{"formula": "TaCu4Au5", "sg": "P4/mmm", "xc": "DFT (r2SCAN)", "formation energy from the elements [eV atom⁻¹]": -0.05}
{"formula": "CoGeTa", "sg": "F-43m, no. 216", "xc": "DFT (r2SCAN)", "K/μ": 1.79, "longitudinal sound velocity v_L [km/s]": 5.61, "shear-wave speed c_s [km/s]": 3.17, "average sound velocity [km/s]": 3.53, "Θ_D [K]": 425, "lower limit of lattice thermal conductivity [W/m·K]": 1.1}
{"formula": "Al2Ca4Mg", "sg": "R-3m, no. 166", "xc": "DFT (r2SCAN)", "unscreened plasma energy of the conduction electrons [eV]": 2.06, "lowest plasmon excitation energy [eV]": 10.71, "solar absorptance of an opaque sample [%]": 45, "VLT (10 nm film) [%]": 33, "width of the energy range where the principal components of Re ε differ in sign [eV]": 0.00, "absorptive part ε_2 of the interband dielectric function averaged from 800 to 2500 nm": 29}
{"formula": "RbKReBr6", "sg": "P-31c", "xc": "r2SCAN+rVV10", "Br-site V_zz [×10²¹ V/m²]": 34.0, "η_Q(Br)": 0.15, "modulus of the bromine nuclear quadrupole coupling e²Qq/h [MHz]": 254, "position of the highest-frequency peak in the bromine NQR spectrum [MHz]": 128}
{"formula": "Br8Li2PaRb", "sg": "C2/m, no. 12", "xc": "hybrid DFT (HSE06)", "theoretical energy band gap [eV]": 2.58}
{"formula": "Cl8CoCsFe2", "sg": "P-1, no. 2", "xc": "r2SCAN+U+rVV10", "magnetization M [Bohr magnetons per atom]": 0.50}
{"formula": "Ni2Pt3Zn4", "sg": "C2/m, no. 12", "xc": "DFT (r2SCAN)", "elastic constant C44 [GPa]": 77.3, "elastic constant C55 [GPa]": 45.0, "elastic constant C66 [GPa]": 73.3, "elastic constant C15 [GPa]": 18.5, "elastic constant C25 [GPa]": -1.9, "elastic constant C35 [GPa]": -24.2}
{"formula": "Al2(SeO3)3·6H2O", "sg": "P-62c, no. 190", "xc": "r2SCAN+rVV10", "theoretical energy band gap [eV]": 5.32}
{"formula": "BaCuAg", "sg": "P-6m2", "xc": "DFT (r2SCAN)", "G [GPa]": 18.0, "Young's modulus [GPa]": 46.9, "Poisson coefficient": 0.31, "density ρ [g/cm3]": 6.26, "K [GPa]": 39.2, "universal anisotropy factor A_U": 0.17}
{"formula": "Y2AlVO6", "sg": "P21/c", "xc": "hybrid DFT (HSE06)", "theoretical energy band gap [eV]": 3.07}
{"formula": "NaCHN4·H2O", "sg": "Pmma", "xc": "r2SCAN+rVV10", "elastic constant C44 [GPa]": 20.0, "elastic constant C55 [GPa]": 3.3, "elastic constant C66 [GPa]": 9.1}
{"formula": "PdAu2Al2", "sg": "Cmc21", "xc": "DFT (r2SCAN)", "average volume of palladium atoms by Bader partitioning [Å^3]": 19.6, "average volume of gold atoms by Bader partitioning [Å^3]": 23.3, "average volume of aluminum atoms by Bader partitioning [Å^3]": 7.0}
{"formula": "BaCuGaZn", "sg": "R3m, no. 160", "xc": "DFT (r2SCAN)", "Ga-site V_zz [×10²¹ V/m²]": 2.83, "η_Q(Ga)": 0.00, "modulus of the gallium nuclear quadrupole coupling e²Qq/h [MHz]": 11.7, "position of the highest-frequency peak in the gallium NQR spectrum [MHz]": 5.85}
{"formula": "indium monobromide (InBr)", "sg": "Cmcm, no. 63", "lab value": "smallest direct gap 2.33 eV (2 K, polarised reflection)", "xc": "r2SCAN+rVV10", "theoretical lowest direct bandgap [eV]": 1.42}
{"formula": "lithium aluminum chloride (LiAlCl4)", "sg": "P21/c, no. 14", "xc": "r2SCAN shifted to the HSE06 gap", "threshold energy for direct absorption of 1 per micrometer [eV]": 7.23, "theoretical absorption threshold measured from the band-gap energy [eV]": 0.15, "threshold energy for direct absorption of 10 per micrometer [eV]": 7.93, "absorption coefficient at 589 nm from direct transitions [per μm]": 0.00, "theoretical maximum power conversion efficiency of a 0.5 μm thick solar cell from direct absorption [%]": 0.0}
{"formula": "Ga2LaRh", "sg": "Cmmm, no. 65", "xc": "DFT (r2SCAN)", "La 5d PDOS at E_F (states/eV/La atom)": 0.69, "La 4f PDOS at E_F (states/eV/La atom)": 0.10, "Rh 4d PDOS at E_F (states/eV/Rh atom)": 0.55, "Ga 4s PDOS at E_F (states/eV/Ga atom)": 0.034, "Ga 4p PDOS at E_F (states/eV/Ga atom)": 0.58}
{"formula": "CaIn2Pt4Y", "sg": "P-6m2, no. 187", "xc": "DFT (r2SCAN)", "density of states at the Fermi energy including spin-orbit interaction [per eV per atom]": 0.38}
{"formula": "Cs3Sn4Zn", "sg": "Pmmn, no. 59", "xc": "DFT (r2SCAN)", "average volume of cesium atoms by Bader partitioning [Å^3]": 44.3, "average volume of zinc atoms by Bader partitioning [Å^3]": 24.5, "average volume of tin atoms by Bader partitioning [Å^3]": 46.4}
{"formula": "CFe2Nd2Si2", "sg": "C2/m, no. 12", "xc": "DFT (r2SCAN)", "average Bader charge of Nd [e]": 1.56, "average Bader charge of Fe [e]": -0.07, "average Bader charge of Si [e]": -0.78, "average Bader charge of C [e]": -1.43}
{"formula": "Mn3O8Te", "sg": "C2/m, no. 12", "xc": "hybrid DFT (HSE06)", "maximum absolute local magnetic moment on Mn (atomic-sphere integration) [Bohr magnetons]": 3.32}
{"formula": "C2PS3Sc6", "sg": "C2/m, no. 12", "xc": "DFT (r2SCAN)", "Sc 3d PDOS at E_F (states/eV/Sc atom)": 0.31, "C 2p PDOS at E_F (states/eV/C atom)": 0.045, "P 3p PDOS at E_F (states/eV/P atom)": 0.035, "S 3p PDOS at E_F (states/eV/S atom)": 0.034}
{"formula": "Sc6Pd5Al", "sg": "Cmmm", "xc": "DFT (r2SCAN)", "average Bader charge of Sc [e]": 1.56, "average Bader charge of Pd [e]": -1.72, "average Bader charge of Al [e]": -0.75}
{"formula": "AgIn5Zr2", "sg": "Pbam, no. 55", "xc": "DFT (r2SCAN)", "Ag-site V_zz [×10²¹ V/m²]": 5.15, "η_Q(Ag)": 0.08}
{"formula": "O6SbSr2Zn", "sg": "P21/c, no. 14", "xc": "DFT (r2SCAN)", "D(E_F) [per eV per atom]": 0.53}